DFT results

Crystal & Space group & System & Functional & Remark & Result & observed \\
\hline
MoGeSi & C2/m, No. 12 & - & r2SCAN meta-GGA & - & volume 14.2 Å³/atom & - \\
Ca$_{2}$PdInN & P4/mmm, No. 123 & - & PBEsol+SOC & - & calculated band gap 0.00 eV & - \\
AlB2-type TiB2 & P6/mmm & -1.5% uniaxial strain along [11-20] & r2SCAN+rVV10 & - & density of states within about 0.2 eV of the Fermi level 0.130 states/eV per atom; energy relative to the unstrained cell 4.125 meV/atom; uniaxial stress, positive in tension -10.21 GPa & - \\
CsAg$_{2}$Bi & Pmmn, No. 59 & on the lattice of CsNa2Bi & HSE06 hybrid DFT & - & density of states within about 0.4 eV of the Fermi level 0.118 states/eV per atom; highest zone-centre vibration of the computed cell 120.6 cm⁻¹ & - \\
NaBiS2 & R-3m & - & GGA-PBEsol & - & calculated band gap 1.16 eV & NaBiS2 (alloy, Fm-3m): band gap 1.4 eV (nanostructure, optical absorption) \\
LaCuO$_{2}$ & P6$_{3}$/mmc, No. 194 & - & GGA-PBEsol & doubtful: two programs disagree under PBEsol & hole mass (harmonic mean over directions) 1.968 m_e & - \\
Ba2AuSb & Fm-3m & +4.5% biaxial strain in the (001) plane & r2SCAN meta-GGA & - & energy relative to the unstrained cell 32.12 meV/atom; mean in-plane stress, positive in tension 3.183 GPa & - \\
BaMg2CdGa & I4mm & - & OFR2 & - & volume 26.6 Å³/atom & - \\